Crystal	Symmetry	Case	Functional	Cell volume per atom [Å3/atom]	measured
tetragonal RhCuAl2	P4/mmm, No. 123	-2% biaxial strain in the (001) plane	PBEsol	13.0	-
hexagonal ordered W0.25Mo0.75N	P63mc, No. 186	at 7.5 GPa	PBEsol	9.7	-
orthorhombic Li3VO4	Pnma, No. 62	+3% uniaxial strain along [001]	PET-OMAD-S+D3(BJ) (machine-learned potential)	10.4	unstrained Li3VO4 (Pmn21): volume 10.65 Å³/atom (diffraction)
Sn2ZrNbO6	R3m	-	MACE-MPA-0 (machine-learned potential)	15.0	-
WMoSi4	Cmme	-	r2SCAN	13.4	-
tetragonal LiAgSe	P4/nmm, No. 129	-2% biaxial strain in the (001) plane	PBE	18.0	-
SnBi	I-4m2	+1.2% biaxial strain in the (100) plane	PBE	32.3	-
monoclinic In5AlPSb5	Cm, No. 8	-	LDA	31.2	-
orthorhombic Ni2AgCuIn2	Amm2, No. 38	-	PBEsol	17.0	-
Pb2SbVO6	Pmm2	-	MACE-MPA-0 (machine-learned potential)	15.6	-
PtNiO4	C2/m	-	PBE+D3(BJ)	11.2	-
orthorhombic FeSb2	Pnnm, No. 58	-	PET-OMat-S (machine-learned potential)	20.4	volume 20.32 Å³/atom (diffraction)
rhombohedral GdScTe2	R-3m, No. 166	-	PET-OMat-S (machine-learned potential)	28.1	-
K4InTaCl12	R-3m	-	PET-MAD-S 1.6 (machine-learned potential)	28.9	-
orthorhombic WMo2	Fmmm, No. 69	-1.5% biaxial strain in the (001) plane	PBE	15.7	-
tetragonal HfGeZr2O8	I-42m, No. 121	-	PBE	11.1	-
tetragonal Ti3Pt3Ge2Si	I-4m2, No. 119	+3% biaxial strain in the (001) plane	PET-OMAD-S (machine-learned potential)	17.5	-
tetragonal ordered Hf0.75Ti0.25S2	P-4m2, No. 115	-	PBE	20.0	-
hexagonal Pd6Ge2Si	P-6, No. 174	-1.2% biaxial strain in the (0001) plane	r2SCAN	14.8	-
monoclinic ordered Sn0.5Si0.5O2	P2, No. 3	-0.8% biaxial strain in the (100) plane	PBE	14.5	-
tetragonal Cu4TiS4	I-42m, No. 121	-	PBEsol	16.8	-
cubic Mn3GaN	Pm-3m, No. 221	no spin	PBEsol	10.2	Mn3GaN (Pm-3m): volume 11.85 Å³/atom (diffraction)
rhombohedral CSi9	R3m, No. 160	-	GFN1-xTB (tight binding)	19.8	-
orthorhombic Ni2CuSn	Amm2, No. 38	at 4.5 GPa	PBE	13.1	Ni2CuSn (Fm-3m) at ambient pressure: volume 13.05 Å³/atom (diffraction)